{"compound": "ZnFeY3", "space_group": "No. 12", "method": "r2SCAN meta-GGA", "V/N [Å³ per atom]": 25.1}
{"compound": "Zn3CuLa2Ge4", "space_group": "No. 115", "method": "r2SCAN meta-GGA", "V/N [Å³ per atom]": 19.4}
{"compound": "AlAgCu2Sc4", "space_group": "No. 166", "method": "r2SCAN meta-GGA", "V/N [Å³ per atom]": 18.4}
{"compound": "CuPtY", "space_group": "No. 63", "method": "r2SCAN meta-GGA", "V/N [Å³ per atom]": 18.6}
{"compound": "Fe2MoO4", "space_group": "C2/m", "method": "r2SCAN+U", "V/N [Å³ per atom]": 11.4}
{"compound": "Cu3NpBr8", "space_group": "R-3m", "method": "r2SCAN+rVV10", "V/N [Å³ per atom]": 26.2}
{"compound": "Pb2CaO2Cl2", "space_group": "No. 12", "method": "r2SCAN+rVV10", "V/N [Å³ per atom]": 22.2}
{"compound": "AgScSeS", "space_group": "R3m", "method": "r2SCAN meta-GGA", "V/N [Å³ per atom]": 22.4}
{"compound": "AuPtNb", "space_group": "No. 63", "method": "r2SCAN meta-GGA", "V/N [Å³ per atom]": 16.5}
{"compound": "RhCoW2", "space_group": "No. 139", "method": "r2SCAN meta-GGA", "V/N [Å³ per atom]": 13.9}
{"compound": "double perovskite RuNiY2O6", "method": "r2SCAN+U", "V/N [Å³ per atom]": 11.3}
{"compound": "BiLa5Se4", "space_group": "No. 71", "method": "r2SCAN+rVV10", "V/N [Å³ per atom]": 29.8}
{"compound": "CuLaSrTeSe2", "space_group": "No. 63", "method": "r2SCAN+rVV10", "V/N [Å³ per atom]": 28.8}
{"compound": "InAuAgY", "space_group": "No. 216", "method": "r2SCAN meta-GGA", "V/N [Å³ per atom]": 20.9}
{"compound": "Rh3Ca5", "space_group": "No. 193", "method": "r2SCAN meta-GGA", "V/N [Å³ per atom]": 23.9}
{"compound": "InRhCa", "space_group": "No. 62", "method": "r2SCAN meta-GGA", "V/N [Å³ per atom]": 21.8}
{"compound": "Ho2CeCs2S6", "space_group": "No. 12", "method": "r2SCAN+rVV10", "V/N [Å³ per atom]": 30.9}
{"compound": "Fe3Na2F8", "space_group": "No. 12", "method": "r2SCAN+U", "V/N [Å³ per atom]": 13.6}
{"compound": "orthorhombic copper germanate", "method": "r2SCAN+rVV10", "V/N [Å³ per atom]": 11.7, "experiment": "volume = 11.98 Å³/atom (diffraction)"}
{"compound": "FeSrCl4", "space_group": "No. 98", "method": "r2SCAN+U+rVV10", "V/N [Å³ per atom]": 29.0}
{"compound": "Pt6Fe5Ge", "space_group": "No. 71", "method": "r2SCAN meta-GGA", "V/N [Å³ per atom]": 14.1}
{"compound": "CuPd2La", "space_group": "No. 62", "method": "r2SCAN meta-GGA", "V/N [Å³ per atom]": 18.7}
{"compound": "RbMnW2O8", "space_group": "C2/m", "method": "r2SCAN+U", "V/N [Å³ per atom]": 17.7}
{"compound": "BaMgGa3", "space_group": "Cmcm", "method": "r2SCAN meta-GGA", "V/N [Å³ per atom]": 25.5}
{"compound": "RbPo", "space_group": "Pbam", "method": "r2SCAN+rVV10", "V/N [Å³ per atom]": 40.8}
{"compound": "MoVB", "space_group": "No. 62", "method": "r2SCAN meta-GGA", "V/N [Å³ per atom]": 11.2}
{"compound": "CaIr", "space_group": "P63/mmc", "method": "r2SCAN meta-GGA", "V/N [Å³ per atom]": 24.2}
{"compound": "HfZrSi", "space_group": "Fmmm", "method": "r2SCAN meta-GGA", "V/N [Å³ per atom]": 18.9}
{"compound": "La4GeTe3", "space_group": "No. 139", "method": "r2SCAN+rVV10", "V/N [Å³ per atom]": 33.1}
{"compound": "NiLaSi3", "space_group": "No. 65", "method": "r2SCAN meta-GGA", "V/N [Å³ per atom]": 17.9}
{"compound": "PmInSnBr6", "space_group": "P-31c", "method": "r2SCAN+rVV10", "V/N [Å³ per atom]": 36.9}
{"compound": "CuPtCa2", "space_group": "No. 38", "method": "r2SCAN meta-GGA", "V/N [Å³ per atom]": 23.1}